Calculated properties

Formula	Space group	Method	Result	measured
YGa	Cmcm, no. 63	optB86b-vdW	average volume per atom 23.5 Å^3/atom	volume 23.79 Å³/atom (diffraction)
SbF3	Ama2, no. 40	HSE06	E_form -2.38 eV atom⁻¹	formation enthalpy -216.6 kcal/mol (298 K)